a-InZnO (In:Zn = 1:2), Zn atom (bonded to 4 O; to 5 O without the defect; 2.98 Å from the defect) at interstitial H (charge +1; as a hydroxyl; nearest metals Zn at 2.3 Å, In at 2.7 Å, Zn at 2.8 Å, In at 2.9 Å and Zn at 3.0 Å) / HSE06 on r²SCAN geometries (remark: such values missed their lab check; a learned potential made the glass; includes a lasting rearrangement of the glass) / ⁶⁷Zn quadrupolar coupling constant C_Q: 13.1 MHz
clean (110) surface of GaAs, O atom (bonded to H and O) of intact adsorbed H2O2, at a coverage of 0.74/nm² / PBEsol ΔSCF on r²SCAN+rVV10 geometries (remark: its lab check passed, but had no case like this; at best metastable, as a reacted form is lower; less sure, as electrons probably drifted into a level that the hole pulls down) / O 1s core-level binding energy (CLBE, from the surface's pre-adsorption vacuum level, aligned to one measured peak): 537.53 eV
InP (space group F4̄3m), ordered alloy with bismuth at a site fraction x = 1/8 on the phosphorus sublattice, charge-neutral In₈P₇Bi cell with F4̄3m symmetry, under [111] uniaxial tensile stress, remaining stresses zero / r2SCAN / length of the most stretched In–P bond at 0% tensile strain: 2.601 Å / length of the most stretched In–P bond at 1% tensile strain: 2.616 Å / length of the most stretched In–P bond at 2.5% tensile strain: 2.639 Å / length of the most stretched In–P bond at 5% tensile strain: 2.684 Å / length of the most stretched In–P bond at 7.5% tensile strain: 2.739 Å / length of the most stretched In–P bond at 10% tensile strain: 2.807 Å
Al₃Sc (space group Pm3̄m), niobium atoms randomly occupying scandium lattice sites, 23% of Sc sites, equivalent to 5.8 per 100 total lattice sites / LDA on PBEsol geometries / density of states at the Fermi level: 0.36 states/(eV atom)
regular (non-defect) O atom near the interface of an amorphous Al₂O₃ overlayer on ZnO(112̄0), 5.3 Å into the amorphous Al2O3 from interface 2, total charge +1, reaction: among the atoms of O-H, a step that breaks O-Al, Al-O, Al-O, Al-O and O-H and forms O-H, Al-O, Al-O, Al-O, Al-O and Al-O / r²SCAN + harmonic transition-state theory (remark: one path at one site in one model; a more direct path may be much lower; HSE06 and r2SCAN have different tops; only H's modes are counted; no tunnelling; not checked against measurements) / forward H/D kinetic isotope effect at 125 °C: 3.6 / forward H/D kinetic isotope effect at 400 °C: 2.3 / reverse-rate isotope ratio, H over D, at T = 125 °C: 3.2 / reverse-rate isotope ratio, H over D, at T = 400 °C: 2.1
exchange reaction NbF₅(g) + SiCl(CH₃)₃(g) → NbClF₄(g) + SiF(CH₃)₃(g) / transition-state theory with Eckart tunneling on PW6B95-D3(BJ)//ωB97X-D3(BJ) (remark: not checked against measurements) / log10 k_HPL at 100 °C (k in cm³/molecule/s): -20.5 / log10 k_HPL at 200 °C (k in cm³/molecule/s): -19.2 / log10 k_HPL at 300 °C (k in cm³/molecule/s): -18.4 / log10 k_HPL at 400 °C (k in cm³/molecule/s): -17.8
amorphous In-Ga-Zn oxide (In:Ga:Zn = 1:3:6), O atom (neighbours Ga at 1.82 Å (which has 4 O), Zn at 1.91 Å (4 O), In at 2.08 Å (4 O); 3.29 Å from the defect) at an O vacancy holding two H (charge 0; as two H on metals; the missing O was bonded to 4 Zn; nearest metals Zn at 1.8 Å, Zn at 2.1 Å, Zn at 2.4 Å, Zn at 2.8 Å and Ga at 3.4 Å) / r2SCAN (remark: such values missed their lab check; a learned potential made the glass) / NQCC C_Q for ¹⁷O: 5.10 MHz / EFG asymmetry parameter η: 0.12
Ti₂CN (space group I4₁/amd), vanadium interstitial, alloy with an ordered atomic arrangement / optB86b-vdW on r²SCAN geometries (remark: not checked against measurements) / heat of solution of V from bulk vanadium: 7.17 eV
bromellite (BeO), (F_O–V_Be) defect complex, global-minimum configuration found for each charge state / DD-r²SCAN (remark: not checked against measurements) / (-1/0) thermodynamic transition level above the valence band edge: 3.01 eV / pressure coefficient of the energy separation from the VBM up to the (0/-1) level: 3 meV/GPa / linear pressure coefficient of E_CBM − ε(0/-1): 48 meV/GPa
bare (110) surface of NiAl, ordered monolayer of the alkyne C20H38 (R-C≡CH → RCC* + ½ H2, R = octadecyl), coverage 4.33 molecules nm⁻², 1 per surface cell / rev-vdW-DF2 / number of tail bonds in the gauche conformation: 0 per cell / ⟨N_bonds⟩ (molecule–surface): 6 per molecule / average C(molecule)–Al(surface) bond distance: 2.05 Å / average C(molecule)–Ni(surface) bond distance: 2.10 Å
O vacancy near the HfO₂/SiO₂/Si₀.₇₅Ge₀.₂₅(001) interface (Si₀.₇₅Ge₀.₂₅ strained to Si), 0.3 Å into the Si0.75Ge0.25 from interface 1, the upper (001) face of Si0.75Ge0.25 against SiO2, total charge 0, reaction: Si-Si + H2O → Si-OH + H-Si / HISS (remark: one path at one site in one model; the molecule starts bonded to another atom; not checked against measurements) / ΔE‡ (forward): 3.52 eV / energy of reaction (final minus initial state): 1.61 eV
ZrO₂ (space group P2₁/c), isostructural with baddeleyite, unique axis b, β = 99°, axis convention a < b < c / PBEsol / lattice parameter a: 5.130 Å / length of lattice vector b: 5.212 Å / lattice constant c: 5.297 Å / ∠(a, c): 99.61 deg [experiment: a = 5.145, b = 5.208 Å (monoclinic (baddeleyite), on the paper's own axes)]